Simulation summary

* tungstic oxide [P-421m], under biaxial strain of +1.5% in the (001) plane: PBE average volume per atom 14.4 Å³/atom [observed: unstrained WO3 (P21/c): volume 13.24 Å³/atom (diffraction)]
* CrTiRb6O7 [Pc]: PBE+U average volume per atom 21.8 Å³/atom